First-principles data

| Compound | Space group | System | Method | Remark | Result | expt. |
|---|---|---|---|---|---|---|
| monoclinic GeSi3O8 | C2/m | +1% equibiaxial strain in (100) | HSE06@PBE | - | computed E_gap 5.33 eV | - |
| tetragonal AgCuCoF6 | P4_2nm | - | PBE+U | - | a-axis length 4.846 Å; length of lattice vector c 9.945 Å | - |
| 2H-aluminum monophosphide | - | +3% uniaxial deformation along [11-20], cell otherwise fixed | DFT-PBEsol | - | lowest q = 0 optical phonon frequency ν_opt (minus sign if imaginary) 101.6 1/cm; mean high-frequency relative permittivity 8.440 | unstrained AlP (F-43m): electronic permittivity 7.54 |
| BeIBr | Ima2 | -2.4% biaxial strain in the (001) plane | optB86b-vdW | - | computed E_gap 4.38 eV | - |
| cubic Cs4MnCu3F12 | Im-3m | - | PBE+U | - | a-axis length 8.578 Å | - |
| tetragonal KScTi2O6 | P4/mmm | - | revTPSS | - | mh* (harmonic average over directions) 1.399 m_0 | - |
| Ni4GeSn | P-6m2 | - | PET-OMAD-S (machine-learned potential) | - | cell volume per atom 12.5 Å³/atom | - |
| orthorhombic Pt3NiSi4 | Cmc2_1 | (001) biaxial strain, ε∥ = -3%, ε⊥ = 0 | SevenNet-0 (machine-learned potential) | - | E_strain 31.12 meV per atom; half-trace of the in-plane stress tensor (compression negative) -12.31 GPa | - |
| monoclinic calcium diantimonide | P2_1/m | - | DFT-PBEsol | - | formation enthalpy -0.66 eV per atom | - |
| tantalum(IV) selenide | - | 2D form | optB88-vdW | - | WF 5.54 eV | - |
| Sn2SSe3 | - | sheet | DFT-PBEsol | doubtful | electron affinity 5.35 eV | - |
| rhombohedral Ag3AsSe3 | R3c | (0001) biaxial strain, ε∥ = -3%, ε⊥ = 0 | DFT-PBE | - | conduction-band effective mass 0.32 m_0 | - |
| face-centered cubic indium metal | - | - | PBE+SOC | - | electronic density of states near the Fermi level (within about 0.2 eV) 0.441 states/eV per atom; mean carrier speed at the Fermi energy 14.84 10⁵ m/s | - |
| TiS2 | P-3m1 | - | PBE+D3(BJ) | - | bulk elastic modulus 46 GPa | bulk modulus 45.9 GPa (by x-ray diffraction under pressure) |
| polar orthorhombic zirconium oxide | - | +2% equibiaxial strain in (100) | DFT-PBEsol | - | distance from oxygen to the furthest atom in its first coordination sphere 2.283 Å; perpendicular strain ε⊥ along the (100) normal -1.393 % | - |
| α-trigermanium tetranitride | - | - | revPBE | - | computed E_gap 2.31 eV | - |
| Cd2SeTe | P3m1 | - | r2SCAN+rVV10 | doubtful: it includes the strain energy of another functional's geometry | total-energy difference E − E_P-3m1 -89.78 meV per atom | - |
| hexagonal YFe3GaBi | P-6m2 | +1.5% uniaxial deformation along [1-100] | DFT-PBEsol | - | a-axis length 5.448 Å; length of lattice vector c 4.056 Å; ρ_calc 8.610 g/cc; avg. NN distance rNN 2.592 Å; shortest Y–neighbor distance in the first coordination shell 3.110 Å; distance from yttrium to the furthest atom in its first coordination sphere 3.432 Å | - |
| diamond cubic elemental silicon | Fd-3m | - | DFT-PBE | - | Hill-averaged shear modulus GH 62.12 GPa; Hill Young's modulus EH 151.1 GPa; E − E_lonsdaleite -11.16 meV per atom; Poisson's ratio (Voigt–Reuss–Hill average) 0.216; empirical Vickers hardness estimate 9.380 GPa | shear modulus 63.7 GPa (300 K), Young's modulus 170 GPa, Poisson's ratio 0.22 (polycrystal, polysilicon), Knoop hardness 1150 kgf/mm² (cubic, 298 K) |
| tungsten(IV) selenide | - | 2D form | PET-OMat-S (machine-learned potential) | - | lowest q = 0 optical phonon frequency ν_opt (minus sign if imaginary) 168.0 1/cm | - |
| rutile nickel difluoride | - | -1.6% equibiaxial strain in (001) | DFT (r2SCAN) | - | cell volume per atom 10.8 Å³/atom | unstrained NiF2 (P42/mnm): volume 11.11 Å³/atom (diffraction) |
| GaSnC2 | R-3m | at 7.5 GPa | LDA+SOC | - | cell volume per atom 11.1 Å³/atom | - |
| CdGe2I6 | P-3m1 | - | rev-vdW-DF2 | - | cell volume per atom 35.9 Å³/atom | - |
| trigonal HfMo2CN2 | P-3m1 | - | MACE-MPA-0 (machine-learned potential) | - | cell volume per atom 11.0 Å³/atom | - |
| TiSnSe4 | P-3m1 | +1.5% biaxial strain in the (0001) plane | DFT (LDA) | - | cell volume per atom 22.9 Å³/atom | - |
| hexagonal CoAg2Cu | P-6m2 | +0.5% equibiaxial strain in (0001) | DFT (r2SCAN) | - | electronic density of states near the Fermi level (within about 0.2 eV) 0.433 states/eV per atom; mean carrier speed at the Fermi energy 6.500 10⁵ m/s; spin polarisation near the Fermi level -37.40 %; max. atomic spin moment ms 2.104 Bohr magnetons | - |
| rhombohedral GaAlAs2 | R3m | -2.4% equibiaxial strain in (0001) | DFT-PBEsol | - | perpendicular strain ε⊥ along the (0001) normal 1.258 % | - |
| tetragonal Sr2SnZrO6 | I4/m | - | DFT-PBEsol | - | formation enthalpy -2.89 eV per atom | - |
| hexagonal SrCaO2 | P-6m2 | - | DFT-PBEsol | - | bulk elastic modulus 99 GPa | - |
| rhombohedral CdZnTe2 | R3m | - | DFT-PBEsol | - | cell volume per atom 30.7 Å³/atom | - |
| orthorhombic Mn2PtPd | Pmmm | +3.6% uniaxial deformation along [100] | PET-OMat-S (machine-learned potential) | doubtful: it relaxed to a cell whose proportions differ from the given one's by over 8% | cell volume per atom 15.2 Å³/atom | - |
| tetragonal barium dioxide | I4/mmm | +1.6% equibiaxial strain in (100) | DFT-PBEsol | without LO-TO splitting | top zone-centre optical mode 909 1/cm | unstrained BaO2 (I4/mmm): highest zone-centre phonon 843 cm⁻¹ (powder, Raman) |